Simulation summary

When BaSnO3 (R-3) is calculated with DFT (LDA), the calculated lowest direct bandgap is 3.044 eV. Experimentally, BaSnO3 (cubic perovskite, Pm-3m) has a smallest direct gap of 3.57 eV (single crystal, 300 K, STEM-EELS).
When Pt<sub>2</sub>B (Pnnm) (at 16 GPa) is calculated with DFT (r2SCAN), the N(E) within ~0.2 eV of E<sub>F</sub> is 0.212 states/eV per atom.